First-principles data

PBEsol run on Pb2HgSnS4 (R-3m) (remark: without LO-TO splitting) finished: highest phonon wavenumber at q = 0 (without LO–TO splitting) = 232 cm⁻¹
MACE-MPA-0 (machine-learned potential) run on Ta4Pt3 (P6/mmm) (remark: without LO-TO splitting) finished: highest phonon wavenumber at q = 0 (without LO–TO splitting) = 221 cm⁻¹
PET-OMAD-S (machine-learned potential) run on Nb4Cu3 (#139) (remark: without LO-TO splitting) finished: highest phonon wavenumber at q = 0 (without LO–TO splitting) = 236 cm⁻¹
PBEsol run on Na2BeGeSb2 (#156) (remark: without LO-TO splitting) finished: highest phonon wavenumber at q = 0 (without LO–TO splitting) = 565 cm⁻¹
EAM (force field) run on MoPd3Ni (#15) (remark: without LO-TO splitting) finished: highest phonon wavenumber at q = 0 (without LO–TO splitting) = 226 cm⁻¹
PET-OMat-S (machine-learned potential) run on Rb2Li2HfTe4 (C2/m) (remark: without LO-TO splitting) finished: highest phonon wavenumber at q = 0 (without LO–TO splitting) = 353 cm⁻¹
PET-OMat-S (machine-learned potential) run on Sr2CoAl (R3m) (remark: without LO-TO splitting) finished: highest phonon wavenumber at q = 0 (without LO–TO splitting) = 293 cm⁻¹
PET-OMat-S (machine-learned potential) run on SnGeSi3 (#44) (remark: without LO-TO splitting) finished: highest phonon wavenumber at q = 0 (without LO–TO splitting) = 451 cm⁻¹
PET-OMat-S (machine-learned potential) run on YRu2GeC (Cmcm) (remark: without LO-TO splitting) finished: highest phonon wavenumber at q = 0 (without LO–TO splitting) = 908 cm⁻¹
PET-OMat-S (machine-learned potential) run on MnFe5Tl4 (P4/mmm) (remark: doubtful: it relaxed to a cell whose proportions differ from the given one's by over 8%; without LO-TO splitting) finished: highest phonon wavenumber at q = 0 (without LO–TO splitting) = 258 cm⁻¹
MACE-MPA-0 (machine-learned potential) run on NaCuBi2O2Se2 (#115) (remark: without LO-TO splitting) finished: highest phonon wavenumber at q = 0 (without LO–TO splitting) = 393 cm⁻¹
EAM (force field) run on Ti2MoCo6Ni3 (R3m) (remark: without LO-TO splitting) finished: highest phonon wavenumber at q = 0 (without LO–TO splitting) = 337 cm⁻¹
PBEsol run on yttria (#61) (remark: without LO-TO splitting) finished: highest phonon wavenumber at q = 0 (without LO–TO splitting) = 596 cm⁻¹ [experiment: Y2O3 (Ia-3): highest zone-centre phonon = 592 cm⁻¹ (powder, Raman)]
SevenNet-l3i5 (machine-learned potential) run on TaPd (#123) (remark: without LO-TO splitting) finished: highest phonon wavenumber at q = 0 (without LO–TO splitting) = 197 cm⁻¹
HSE06 run on FeNiAl2 (#123) (remark: doubtful: differences from other cells or methods may come from unequal k-meshes, smearings or other settings; without LO-TO splitting) finished: highest phonon wavenumber at q = 0 (without LO–TO splitting) = 428 cm⁻¹
rigid-ion Morse (force field) run on Mg2ZrTiO6 (#123) (remark: without LO-TO splitting) finished: highest phonon wavenumber at q = 0 (without LO–TO splitting) = 1073 cm⁻¹